Calculated properties

formula  symmetry  functional  remark  highest Γ-point phonon frequency [cm^-1]  expt.
CoIn(BO3)2  R-3  r²SCAN+U  without LO-TO splitting  1266  -
Ba2HfO2S2  I4/mmm  r²SCAN  without LO-TO splitting  367  -
SiO2  C2/m  r²SCAN  has imaginary modes; without LO-TO splitting  1260  SiO2 (rutile (stishovite), P42/mnm): highest zone-centre phonon 967 cm⁻¹ (Raman scattering)
CaSnVF6  P-31c  r²SCAN+U  has imaginary modes; without LO-TO splitting  466  -
TbNiIn2  Cmcm  r²SCAN  without LO-TO splitting  195  -
Sr2CaAsN  P4/mmm  r²SCAN+rVV10  without LO-TO splitting  313  -
RbAgThSe3  Cmcm  r²SCAN+rVV10  without LO-TO splitting  192  -
Sr4N2S  Cmcm  r²SCAN  without LO-TO splitting  450  -
scandium copper silicide ScCuSi  P-62m  r²SCAN  without LO-TO splitting  383  -
LaZrSbO6  P-31c  r²SCAN  without LO-TO splitting  675  -
strontium tin selenide Sr2SnSe3  C2/c  r²SCAN+rVV10  without LO-TO splitting  160  -
SrCuF6  R-3m  r²SCAN  has imaginary modes; without LO-TO splitting  563  -
MgB4O7  Cmcm  r²SCAN  without LO-TO splitting  1202  -
SrCo(PO4)2  C2/m  r²SCAN+U  without LO-TO splitting  1153  -
CoC4O4·4H2O  C2/c  r²SCAN+U+rVV10  without LO-TO splitting  3692  -
thallium praseodymium molybdenum oxide TlPrMo2O8  P4/nnc  r²SCAN  without LO-TO splitting  937  -
CaFeSbO5  C2/c  r²SCAN+U  without LO-TO splitting  817  -
potassium strontium chromium oxide K2SrCr2O8  R-3m  r²SCAN  has imaginary modes; without LO-TO splitting  966  -
VO2(M1)  P21/c  PBEsol+U  has imaginary modes; without LO-TO splitting  801  highest zone-centre phonon 710 cm⁻¹ (low-temperature phase, infrared-active, E perpendicular to a_m, infrared spectroscopy)
CrNb2O6  P42/mnm  r²SCAN+U  without LO-TO splitting  748  -
Ag2CdSiTe3Se  Cm  r²SCAN+rVV10  without LO-TO splitting  380  -
Ruddlesden–Popper La2Ag2Ti3O10  -  r²SCAN  without LO-TO splitting  866  -
Sr2Mg(BO3)2  R-3m  r²SCAN  has imaginary modes; without LO-TO splitting  1271  -
PbCo3(P2O7)2  P21/c  r²SCAN+U  without LO-TO splitting  1203  -